First-principles data

We ran B3LYP on Al1 Nb1 O6 Sr2 [Fm-3m] and found that its formation energy is -3.3 eV/atom.
We ran r²SCAN+D3 on Cd4As2Br3 [Pa-3] and found that its volume is 28 Å³/atom. In experiments on it, the volume is 27.95 Å³/atom (150 K, diffraction).
When rock-salt TbN is calculated with optB86b-vdW, the lattice constant a is 4.916 Å. In experiments on TbN (Fm-3m), a = 4.92 Å.
We ran B3LYP on Bi12GeO20 [I23] and found that its computed least direct gap is 4.41 eV.
When scheelite-type LiLuF4 is calculated with B3LYP, the volume is 12 Å³/atom.
We ran r²SCAN+D4 on Cl3 V1 [R-3] and found that its spin moment of V is 1.73 μB.
We ran r²SCAN0 on CsCl-type TmCd [Pm-3m] and found that its volume is 25 Å³/atom. In the lab, it shows a volume of 24.21 Å³/atom (diffraction).
When CsTmCdTe3 [Cmcm] (on the r2SCAN+rVV10 structure) is calculated with HSE06 (remark: 4f levels left out), the computed band gap is 2.2 eV. Experiment gives it a band gap of 2.01 eV (orthorhombic).